Compound	Space group	System	measured	Theory	Remark	Result
hexagonal Co₃N	-	+1.6% biaxial strain in the (10-10) plane	-	DFT (PBEsol)	-	density of states within about 0.2 eV of the Fermi level 1.215 states/eV per atom; spin polarisation near the Fermi level -46.81 %; largest spin moment on one atom 0.880 μB; energy relative to the unstrained cell 5.732 meV/atom; mean in-plane stress, positive in tension 6.089 GPa
SnGe (tin germanide)	Pmma, orthorhombic	-	-	r2SCAN meta-GGA	-	lattice constant a 4.312 Å; lattice constant b 4.337 Å; lattice constant c 6.171 Å; density 5.506 g/cm³; mean distance to the nearest neighbour 2.599 Å
Hf3 Se3 Te5 Zr1	P3m1, trigonal	at 2 GPa	-	HSE06+D3(BJ)	-	volume 25.1 Å³ per atom
BiOI	-	sheet	-	r2SCAN meta-GGA	-	calculated smallest direct gap 2.295 eV
Hf2CoIn	P4/mmm	-	-	DFT (PBEsol)	-	formation energy -0.27 eV per atom
YFe₂C₂ (yttrium iron carbide)	I4/mmm, tetragonal	-	-	r2SCAN meta-GGA	-	density of states within about 0.2 eV of the Fermi level 0.487 states/eV per atom; shear modulus (Hill average) 94.22 GPa; Young's modulus (Hill average) 240.1 GPa; elastic constant C11 351.8 GPa; elastic constant C12 94.52 GPa; elastic constant C13 119.5 GPa
LiNb₃O₈ (lithium niobium oxide)	P2₁/c, monoclinic	-	band gap 3.76 eV (powder, diffuse reflectance)	DD-r²SCANH	-	calculated smallest direct gap 5.255 eV
HfPd₂CoSi₄ (hafnium palladium cobalt silicide)	Pm, monoclinic	-	-	PET-OMat-S (machine-learned potential)	doubtful: it relaxed to a cell whose proportions differ from the given one's by over 8%	lowest optical phonon at the zone centre (negative if imaginary) 80.44 cm⁻¹
ZrMoSn₂S₈ (zirconium molybdenum tin sulfide)	C2/m, monoclinic	-	-	DFT (PBEsol)	-	formation energy -0.70 eV per atom
Mg₄Rh₈Al₃Si (magnesium rhodium aluminum silicide)	Pm-3m, cubic	-	-	HSE06 hybrid DFT	-	calculated band gap 0.00 eV
CoNiAl₂ intermetallic	Pmma, orthorhombic	-	-	r²SCAN-L	doubtful: it includes the strain energy of another functional's geometry	formation energy -0.62 eV per atom
La₂W intermetallic	I4/mmm, tetragonal	-	-	HSE06 hybrid DFT	-	calculated band gap 0.00 eV
H1 I2 Sc1	R3m, rhombohedral	-	-	optB88-vdW	-	calculated band gap 2.09 eV
VTe₂ (vanadium telluride)	P6₃mc, hexagonal	+2.25% biaxial strain in the (0001) plane, other dimensions held	-	rev-vdW-DF2	doubtful: the average over energy may be far from the value at the Fermi level itself, and can even change the other way	density of states within about 0.2 eV of the Fermi level 0.764 states/eV per atom
NaCuZrSe₃ (sodium copper zirconium selenide)	Cmcm, orthorhombic	-	NaCuZrSe3 (Pnma): band gap 1.0 eV (powder, diffuse reflectance)	N12	-	calculated smallest direct gap 0.312 eV
Sr₂PdAuIn₄ intermetallic	Amm2, orthorhombic	-	-	MACE-MPA-0 (machine-learned potential)	-	formation energy -0.58 eV per atom
LiY₂OsO₆ (lithium yttrium osmium oxide)	P2₁/c, monoclinic	-	-	DFT (PBEsol)	-	magnetic moment 0.30 μB per atom
tetragonal InTe	I4/mcm, tetragonal	+1.6% uniaxial strain along [001]	-	SCAN	-	median energy of the optical transitions 3.160 eV
γ-Ti₃O₅	-	+3% shear strain between [010] and [100]	-	MACE-MPA-0 (machine-learned potential)	-	energy relative to the unstrained cell 1.674 meV/atom; shear stress 1.671 GPa
Al2 S1 Se2	I4₁md, tetragonal	-2.4% uniaxial strain along [110]	-	HSE06 hybrid DFT	-	calculated smallest direct gap 3.592 eV; hole mass (harmonic mean over directions) 0.635 m_e; energy relative to the unstrained cell 0.688 meV/atom; uniaxial stress, positive in tension -0.316 GPa
Pb2GeF8	C2/m	-	-	DFT (PBEsol)	-	volume 15.5 Å³ per atom
Hf₃Zr₂WN₆ (hafnium zirconium tungsten nitride)	P3m1, trigonal	-	-	HSE06 hybrid DFT	-	density of states within about 0.4 eV of the Fermi level 0.254 states/eV per atom
CdBe2HgS4	I-42m	-	-	PET-OMat-S (machine-learned potential)	-	bulk modulus 68 GPa
Ti₃Ru₄Sb (titanium ruthenium antimonide)	R-3m, rhombohedral	on the lattice of Sc3Ru4Sb	-	r2SCAN meta-GGA	-	mean distance to the nearest neighbour 2.681 Å; mean distance from the Ti site to its 8 nearest neighbours 2.756 Å